DFT results

[DFT (LDA)] VLaO4 in No. 14, In incorporated on the vanadium sublattice, sublattice concentration 1/4 (remark: doubtful: the run may have ended in a false, metastable or unconverged electronic or spin state): computed widest gap near the Fermi level = 2.875 eV, computed gap between filled and empty levels = 0.000 eV [measured: undoped VLaO4 (monoclinic monazite, P21/c): band gap 3.5 eV (powder)]
[DFT (LDA)] ordered Cs1.5K0.5S in No. 115, neutral Cs-on-K antisite, supercell size: 24 atoms, reference: pure elements (remark: doubtful: it includes the strain energy of another functional's geometry): defect formation energy = -0.27 eV
[r2SCAN+SOC] 4H hexagonal Ag, Bi at a substitutional site (site 1 of 2), sublattice concentration 1/48: density of states within about 0.4 eV of the Fermi level = 0.258 states/eV per atom
[r2SCAN+D3(BJ)] SnZrSe4 in No. 36, two-dimensional crystal, 2-layer: cleavage energy = 0.37 J/m²
[DFT (LDA)] Pt5Ni4Cu in P4/mmm, (110) surface, 5.7 Å film (remark: doubtful: it includes the strain energy of another functional's geometry): surface energy = 2.87 J/m²
[hybrid DFT (HSE06)] (100)-oriented AgLaSrSe3 surface in No. 11, t_film = 7.6 Å: mean distance to the nearest neighbour = 2.791 Å, distance between the film's outermost nuclei = 6.840 Å, shortest distance between two atoms = 2.694 Å
[DFT (r2SCAN)] Ti3CrC2N2 in No. 99, neutral missing Cr atom, calculated in a cell of 32 atoms: mean outward shift of the defect site's first shell of neighbours = 0.090 Å, largest shift of a host atom = 0.102 Å
[r2SCAN+SOC] CaYAgAl in F-43m, neutral Ag vacancy, 32-atom cell, from the pure elements (remark: doubtful: it includes the strain energy of another functional's geometry): defect formation energy = 1.15 eV
[r2SCAN+SOC] Y8Ge3SbTe4 in No. 166, neutral Te-on-Ge antisite, supercell size: 32 atoms, reference: pure elements (remark: doubtful: it includes the strain energy of another functional's geometry): defect formation energy = -0.86 eV
[optB88-vdW] (010)-oriented PbK2SSe surface in No. 11, t_film = 10.8 Å (remark: doubtful: it includes the strain energy of another functional's geometry): surface energy = 0.37 J/m²
[DFT (LDA)] CoV2 in No. 140: density of states within about 0.4 eV of the Fermi level = 1.216 states/eV per atom
[DFT-PBEsol] Al2GaP2As in Imm2, (010) surface, 3.9 Å film: surface energy = 0.72 J/m²
[DFT-PBEsol] ScIn6AlN8 in C2/m, Cd substituting for In (site 2 of 3), 1 in 12: computed widest gap near the Fermi level = 0.543 eV, computed gap between filled and empty levels = 0.000 eV
[DFT-PBEsol] Hf2NbC3 in I4/mmm: density of states within about 0.4 eV of the Fermi level = 0.241 states/eV per atom
[PET-OMat-S (machine-learned potential)] Co4Hg3CuS8 in No. 166: shear modulus (Hill average) = 23.74 GPa, Young's modulus (Hill average) = 64.46 GPa, elastic constant C11 = 114.4 GPa, elastic constant C12 = 46.16 GPa, elastic constant C13 = 46.09 GPa, elastic constant C33 = 188.0 GPa
[HSEsol] In5PAs3Sb in Imm2, (010) surface, 8.7 Å film: computed smallest direct gap = 1.210 eV
[N12-SX] (11-20)-oriented YKO2 surface in No. 194, t_film = 6.9 Å: computed smallest direct gap = 2.861 eV
[hybrid DFT (HSE06)] γ-InSe in R3m, Au substituting for In (site 2 of 2), 7.14% Au (remark: doubtful): computed widest gap near the Fermi level = 0.742 eV [measured: undoped InSe (γ, R3m): band gap 1.25 eV (single crystal, 298 K, PL peak energy, exfoliated multilayer flake about 20 nm thick, photoluminescence)]
[DFT (r2SCAN)] Co6Ir5NiW4 in No. 1, pair in the close arrangement (remark: doubtful: the reference from which the result counts may be unsound): interaction energy of the pair (negative for attraction) = 0.159 eV
[DFT-PBEsol] (010)-oriented MoCS surface in No. 36, t_film = 20.2 Å: density of states within about 0.2 eV of the Fermi level = 0.414 states/eV per atom
[PET-MAD-S 1.6+D3(BJ) (machine-learned potential)] Mo5Se8Te2 in Cm: lowest optical phonon at the zone centre (negative if imaginary) = 45.82 cm⁻¹
[LC-ωPBE] CdCs3H5 in No. 140: computed widest gap near the Fermi level = 8.684 eV, computed gap between filled and empty levels = 8.684 eV
[MACE-MPA-0 (machine-learned potential)] BaGeAsP in No. 24: energy of formation = -0.56 eV per atom
[PET-OMat-S (machine-learned potential)] Y5Ir2Sb in I4/mcm: bulk modulus = 62 GPa
[hybrid DFT (HSE06)] Ga6As5Sb in Pm, Al substituting for Ga (site 2 of 6), 1 in 24: computed widest gap near the Fermi level = 0.790 eV, computed gap between filled and empty levels = 0.790 eV
[PET-OMAD-S (machine-learned potential)] (100)-oriented AlAg3 surface in No. 12, t_film = 8.0 Å: surface energy = 1.21 J/m²
[DFT-PBEsol] Ta3Ti3GeSi2 in No. 189: energy of formation = -0.62 eV per atom
[EAM (force field)] PtW4Ta5 in No. 123: lowest optical phonon at the zone centre (negative if imaginary) = 48.44 cm⁻¹
[mBEEF] AlCr in No. 227: largest spin moment on one atom = 3.002 μB
[PET-OMat-S (machine-learned potential)] Mn13Si3 in Pm-3m, Mg substituting for Mn (site 2 of 4), 1 in 26: substitution energy = 1.08 eV
[SevenNet-l3i5 (machine-learned potential)] TiPt4Se8Te2 in P3m1, neutral Te vacancy (site 1 of 2), 45-atom cell, from the pure elements (remark: doubtful: it includes the strain energy of another functional's geometry): defect formation energy = 0.79 eV
[DFT-PBEsol] Zr3ScIr6In4 in Pm: computed band gap = 0.00 eV